{"formula": "(1 0 0)-oriented monoclinic MgZnSnIrSbO8 surface", "sg": "P21, No. 4", "xc": "r2SCAN meta-GGA", "surface formation energy [J m-2]": 0.47}
{"formula": "cubic Hg2Ta2O7", "sg": "Fd-3m, No. 227", "case": "pH: 7", "xc": "a Pourbaix diagram (r²SCAN, with tabulated energies of ions and oxides)", "Gibbs free energy relative to the stable Pourbaix phases at 1.23 V and pH 7 [eV per atom]": 0.00, "atomic fraction lost to dissolution or gas evolution at pH 7 and 1.23 V (excluding O and H) [%]": 0.00, "volume of O-bearing solid corrosion products normalized to the volume of material consumed (pH 7, 1.23 V)": 0.0}
{"formula": "cubic Fe2HfAl", "sg": "Fm-3m, No. 225", "case": "double counting: fixed, kelvin: 600", "xc": "r²SCAN+DMFT at 600 K with a fixed double counting", "magnetic-ion contribution to the states at the poorer edge of the DMFT gap (0 if there is no gap or a wide band sets it) [%]": 0.00}
{"formula": "beta-Ga2Se3", "sg": "Cc, No. 9", "xc": "DD-RSH-CAM with spin-orbit coupling", "theoretical E_g [eV]": 2.46, "experiment": "band gap 2.04 eV (β, 77 K, indirect, electroabsorption)"}
{"formula": "tetragonal KTi4GeO2Te2", "sg": "P4/mmm, No. 123", "xc": "r2SCAN meta-GGA", "K_0 [GPa]": 70}
{"formula": "cubic Mg3Hg4Te3", "sg": "P-43n, No. 218", "xc": "HSE06 hybrid DFT", "theoretical E_g [eV]": 0.84}
{"formula": "rhombohedral KLuO2", "sg": "R-3m, No. 166", "xc": "r²SCAN+rVV10", "density [g cm⁻³]": 6.77, "ΔE vs. competing phases [meV/atom]": -176, "energy of cohesion [eV per atom]": 5.85}
{"formula": "trigonal K2Zr6C3O6", "sg": "P-31m, No. 162", "xc": "r2SCAN meta-GGA", "K_0 [GPa]": 113}
{"formula": "tetragonal BeV2O6", "sg": "I41/acd, No. 142", "xc": "r2SCAN meta-GGA", "cell volume per atom [Å³ per atom]": 16.3}
{"formula": "triclinic Co4GeC13O13", "sg": "P-1, No. 2", "case": "B(C)", "xc": "the study of a defect (r²SCAN+rVV10, against HSE06's band edges)", "ΔH_f of the defect at E_F = E_VBM + E_g/2 in its most favorable growth limit [eV]": 2.45}
{"formula": "3R-AgScO2", "xc": "r2SCAN meta-GGA", "theoretical smallest direct gap [eV]": 3.26}
{"formula": "CsRh10Al8Te2", "sg": "I4/mmm", "xc": "r2SCAN meta-GGA", "density [g cm⁻³]": 7.69, "ΔE vs. competing phases [meV/atom]": 4, "energy of cohesion [eV per atom]": 5.24, "electronic density of states at the Fermi level N(E_F) [per eV per atom]": 0.31}
{"formula": "trigonal Mo4PdAu3C2", "sg": "P-3m1, No. 164", "xc": "r2SCAN meta-GGA", "enthalpy of formation [eV per atom]": 0.01}
{"formula": "triclinic Ni2Mo3O11", "sg": "P-1, No. 2", "xc": "r²SCANh", "theoretical E_g [eV]": 3.26}
{"formula": "epsilon-Bi2O3", "xc": "r2SCAN meta-GGA", "G [GPa]": 25, "Young's modulus E [GPa]": 58, "experiment": "Bi2O3 (β (tetragonal)): Young's modulus 90 GPa (490 nm film on fused quartz, (021) oriented, nanoindentation)"}
{"formula": "rhombohedral (CO2)(TeF6)", "sg": "R-3, No. 148", "case": "(11-23)-oriented surface", "xc": "r²SCAN+rVV10", "surface formation energy [J m-2]": 0.11}
{"formula": "cubic ordered In0.375Ga0.375Al0.25As", "sg": "I-43m, No. 217", "xc": "HSE06 hybrid DFT", "theoretical smallest direct gap [eV]": 1.35}
{"formula": "m-HfO2", "xc": "r2SCAN meta-GGA", "density [g cm⁻³]": 10.10, "ΔE vs. competing phases [meV/atom]": -389, "energy of cohesion [eV per atom]": 7.82, "experiment": "density 10.108 g/cm³ (monoclinic, baddeleyite type, 298 K, X-ray density), cohesive energy 7.81 eV per atom (monoclinic, atomization enthalpy at 298 K, thermochemical cycle)"}
{"formula": "tetragonal KSr2Nb3Ru8Sn5", "sg": "P4/mmm, No. 123", "xc": "r²SCAN+rVV10", "area-weighted mean surface energy from the Wulff construction [J m-2]": 0.60, "Wulff area fraction of the main facet family [%]": 74, "equilibrium morphology flatness": 5.64, "elongation of the Wulff polyhedron": 1, "Wulff crystal sphericity": 0.58, "E_f of a 5 nm nanoparticle [eV per atom]": -0.218}
{"formula": "(0001)-oriented trigonal KLa2Te3 surface", "sg": "P-3m1, No. 164", "xc": "r²SCAN+rVV10", "surface formation energy [J m-2]": 0.48}
{"formula": "monoclinic Cs2BiInS4", "sg": "P2/c, No. 13", "xc": "HSE06 hybrid DFT", "theoretical E_g [eV]": 2.60}
{"formula": "(10-11)-oriented hexagonal ScHfN2 surface", "sg": "P63/mmc, No. 194", "xc": "r2SCAN meta-GGA", "workfunction [eV]": 3.21}
{"formula": "CaCu8Cd15In7BS32", "sg": "P1", "xc": "r²SCANh", "enthalpy of formation [eV per atom]": -0.76}
{"formula": "(0 1 1)-oriented triclinic Mg22SnTe24 surface", "sg": "P1, No. 1", "xc": "r²SCAN+rVV10", "remark": "may be polar", "surface formation energy [J m-2]": 0.47}